Crystal	Space group	System	Method	Remark	Result	measured
(010) YScInN$_{3}$ surface	No. 44	4.7 Å thin film	optB88-vdW	doubtful: it includes the strain energy of another functional's geometry	surface energy γ 1.09 J/m^2	-
(11$\bar{2}$0) LiGdSe$_{2}$ surface	No. 166	6.1 Å thin film	PBEsol	-	total magnetic moment per atom 1.75 Bohr magnetons per atom	-
BaSr	Pm-3m	-	PET-MAD-S 1.6 (machine-learned potential)	-	bulk modulus B 7 GPa	-
ZrSiC$_{2}$	No. 8	-	PBEsol	-	enthalpy of formation -0.04 eV atom⁻¹	-
α-beryllium bromide	-	-	PET-OMAD-S+D3(BJ) (machine-learned potential)	-	atomic volume 24.4 Å3/atom	volume 26.77 Å³/atom (diffraction)
SnSSe	No. 8	ultrathin sheet, 2L	vdW-DF	-	computed energy gap 0.94 eV	SnSSe (alloy, P-3m1): band gap 1.59 eV (nanostructure, diffuse reflectance)
Ti3Nb2C2N3	Imm2	-	r2SCAN	-	a-axis lattice constant 3.071 Å; b-axis lattice constant 4.341 Å; c-axis length 15.42 Å; ρ 6.388 g cm⁻³; mean nearest-neighbor separation 2.154 Å; average distance d$_{avg}$ from Ti to the 6 nearest atoms 2.168 Å	-
Ca3BN3	P4/mmm	(110) surface, 5.1 Å film	revPBE	-	ionization potential 2.40 eV	-
alpha-titanium nitride bromide	No. 59	ultrathin sheet, 2L	PBE+D3(BJ)	-	computed energy gap 0.62 eV	-
Sc$_{3}$Hf$_{3}$FeTe$_{2}$	No. 38	-	PBEsol	-	electronic density of states near the Fermi level (within about 0.4 eV) 0.894 states/eV per atom	-
AuSb2	Pa-3	Ge substituting for Sb, 1 in 16	PBE	-	substitution energy 0.26 eV	-
(010) SnGeSb$_{2}$Se$_{2}$Te$_{3}$ surface	No. 8	5.9 Å thin film	PBEsol	-	conduction band minimum below the vacuum level 3.73 eV	-
CsSrGa$_{4}$H$_{4}$	No. 10	neutral C interstitial defect, 40-atom host supercell	PBEsol	-	largest atomic shift in the host crystal 2.676 Å	-
ordered Ga$_{0.2}$Al$_{0.8}$As$_{0.8}$Sb$_{0.2}$	No. 160	-	optB88-vdW	doubtful: it includes the strain energy of another functional's geometry	enthalpy of formation -0.48 eV atom⁻¹	-
K$_{2}$AgBi	No. 63	neutral antisite Ag on the Bi sublattice, 32-atom host supercell	PBE	-	average outward movement of the atoms coordinating the defect site -0.085 Å; largest atomic shift in the host crystal 0.175 Å	-
ordered W$_{0.75}$Mo$_{0.25}$Se$_{1.5}$Te$_{0.5}$	No. 25	As substituting for Se (site 3 of 3), substituted fraction x = 1/12	LDA	-	computed energy of the lowest unoccupied state relative to the highest occupied state 0.000 eV	-
CdZnO2	P4/mmm	(110) surface, 9.1 Å film	PBEsol	-	mean nearest-neighbor separation 2.165 Å; film thickness (nucleus to nucleus) 7.005 Å; shortest interatomic distance 2.062 Å	-
In2O3	Pbca	neutral In vacancy (site 1 of 2), 40-atom cell, O-rich	PBEsol	-	energy of formation 4.86 eV	-
BaSrZrTiO6	Pmm2	-	revPBE	doubtful	m$_{h}$* (harmonic average over directions) 1.335 m_0	-
(11$\bar{2}$0) Ge$_{3}$C surface	No. 160	3.6 Å thin film	PBEsol	-	mean nearest-neighbor separation 2.018 Å; film thickness (nucleus to nucleus) 3.020 Å; shortest interatomic distance 1.867 Å	-
TaWMo$_{2}$Se$_{8}$	No. 187	neutral antisite W on the Mo sublattice, 36 atoms per supercell, pure elements as reference	PET-OMat-S (machine-learned potential)	doubtful: it includes the strain energy of another functional's geometry	energy of formation 0.42 eV	-
(100) ordered TiGe$_{0.5}$Si$_{1.5}$ surface	No. 5	4.2 Å thin film	PBE	-	surface energy γ 1.45 J/m^2	-
ordered K$_{0.5}$Na$_{0.5}$SbO$_{3}$	No. 146	-	r2SCAN	-	enthalpy of formation -1.83 eV atom⁻¹	-
(110) monoclinic indium germanate surface	-	5.3 Å thin film	LDA	-	conduction band minimum below the vacuum level 6.24 eV	-
AlCu	No. 59	-	PBE	-	a-axis lattice constant 2.882 Å; b-axis lattice constant 3.691 Å; c-axis length 5.180 Å; ρ 5.457 g cm⁻³; mean nearest-neighbor separation 2.539 Å; shortest interatomic distance 2.539 Å	AlCu (η, C2/m): density 5.31 g/cm³
hafnium silicate (HfSiO$_{4}$)	No. 65	-	PBE	-	m$_{h}$* (harmonic average over directions) 1.717 m_0	-
(100) tetragonal tungsten(VI) oxide surface	No. 130	5.3 Å thin film	PBEsol	-	surface energy γ 0.93 J/m^2	-
(010) TiPtSiGe surface	No. 26	6.5 Å thin film	PBE	-	mean nearest-neighbor separation 2.485 Å; film thickness (nucleus to nucleus) 4.886 Å; shortest interatomic distance 2.358 Å	-
Cu2TlSe2	I4/mmm	-	r2SCAN	-	electronic density of states near the Fermi level (within about 0.4 eV) 0.486 states/eV per atom	-
(010) Na$_{3}$Ag$_{2}$Cl$_{5}$ surface	No. 71	8.3 Å thin film	PBE0+D3(BJ)	-	computed energy gap 4.34 eV	-
ordered Hf$_{0.5}$Zr$_{0.5}$SiO$_{4}$	No. 119	neutral Si vacancy (site 2 of 2), 36-atom host supercell	PBE	doubtful	largest single-site spin moment (m$_{max}$) 0.776 μ_B	-
SrLaPd4As4	C2/m	(010) surface, 4.3 Å film	PBEsol	-	electronic density of states near the Fermi level (within about 0.2 eV) 0.399 states/eV per atom	-